DFT results

HSE12s predicts that YSc3C2 (R-3m) has an elastic constant C<sub>33</sub> of 141.4 GPa, an elastic constant C<sub>44</sub> of 29.97 GPa, a maximum zone-centre vibrational frequency of the computational cell of 585.9 cm^-1, an energy of mixing ΔE<sub>mix</sub> (reference states: Y<sub>2</sub>C and Sc<sub>2</sub>C, both in space group R-3m) of 24.70 meV per atom, a Poisson's ratio (Voigt–Reuss–Hill average) of 0.242 and a longitudinal sound velocity v<sub>l</sub> (polycrystalline) of 6.560 km/s.
SevenNet-0 (machine-learned potential) gives Bi<sub>4</sub>Se<sub>3</sub>O<sub>4</sub> (Amm2) (ε<sub>biax</sub> = -3.6% in the (010) plane, all other strains zero) (remark: without LO-TO splitting) a highest-frequency Γ mode without LO–TO splitting of 410 cm^-1.
r2SCAN gives ordered Sn<sub>0.375</sub>Ge<sub>0.625</sub> (R3m) a cell volume per atom of 27.4 Å³ per atom.
PBEsol gives LiMgZrAu (F-43m) a heat of formation of -0.40 eV atom⁻¹.
PBEsol gives NaZnSeH (R-3m) ((11-20) biaxial strain, ε = +1.5%) an elastic strain energy of 1.629 meV per atom and an average in-plane stress (tensile positive) of 0.951 GPa.
PBEsol predicts that Zn<sub>2</sub>AlBiO<sub>6</sub> (R3) has an electron band mass of 0.23 m₀.
PET-OMat-S (machine-learned potential) gives SrAg<sub>2</sub>InGe (Imm2) a B<sub>0</sub> of 51 GPa.
PET-MAD-S 1.6 (machine-learned potential) predicts that Sr2Sn (Fm-3m) (at 4 GPa) has a cell volume per atom of 37.6 Å³ per atom. As measured, Sr2Sn (Pnma) at ambient pressure has a volume of 37.95 Å³/atom (diffraction).